Calculations on ordered In0.2Al0.8P (Imm2) (under +2.25% shear between [100] and [001]) with r²SCAN (remark: without LO-TO splitting) yield a top zone-centre optical mode of 452 cm-1.
With PBEsol, we obtain for BeZnSe2 (I-42d) (remark: without LO-TO splitting) a top zone-centre optical mode of 523 cm-1.
Calculations on AlVO4 (Cmcm) with PBEsol (remark: without LO-TO splitting) yield a top zone-centre optical mode of 973 cm-1.
With r²SCAN, we obtain for SrCs2F4 (I4/mmm) (-1% equibiaxial strain in (001)) (remark: without LO-TO splitting) a top zone-centre optical mode of 396 cm-1.
With PBEsol, we obtain for HfCdN2 (I41/amd) (remark: without LO-TO splitting) a top zone-centre optical mode of 515 cm-1.
Calculations on InB4Sb5 (Imm2) with PBEsol (remark: without LO-TO splitting) yield a top zone-centre optical mode of 592 cm-1.
Calculations on MgO (P3m1) (keeping the ZnO lattice) with PET-OMat-S (machine-learned potential) (remark: without LO-TO splitting) yield a top zone-centre optical mode of 639 cm-1. Experimentally, unstrained MgO (rocksalt, Fm-3m) has a highest zone-centre phonon of 401 cm⁻¹ (powder, IR absorption).
Calculations on Al5PBi2Sb2 (R3m) with PBEsol (remark: without LO-TO splitting) yield a top zone-centre optical mode of 408 cm-1.
Calculations on ordered PbSnS0.5Se1.5 (Pmm2) (uniaxial strain ∥ [010]: -0.75%) with PET-OMat-S (machine-learned potential) (remark: without LO-TO splitting) yield a top zone-centre optical mode of 181 cm-1.
With PET-MAD-S 1.6 (machine-learned potential), we obtain for Be3Cd3Se4Te2 (P3m1) (remark: without LO-TO splitting) a top zone-centre optical mode of 547 cm-1.
With vdW-DF-C09, we obtain for Sr2KSbO (P4/mmm) (remark: without LO-TO splitting) a top zone-centre optical mode of 364 cm-1.
With PBEsol, we obtain for NiFeP (P4/nmm) (remark: without LO-TO splitting) a top zone-centre optical mode of 466 cm-1.
With PET-OMat-S (machine-learned potential), we obtain for Co (R-3m) (remark: without LO-TO splitting) a top zone-centre optical mode of 260 cm-1.
Calculations on V2BaF6 (P-31m) with PBEsol (remark: not the ground state; without LO-TO splitting) yield a top zone-centre optical mode of 426 cm-1.
Calculations on Pt3Ru6NbTa2 (C2/m) (4 GPa) with r²SCAN (remark: without LO-TO splitting) yield a top zone-centre optical mode of 243 cm-1.
Calculations on PtScP (F-43m) with WC (remark: without LO-TO splitting) yield a top zone-centre optical mode of 276 cm-1.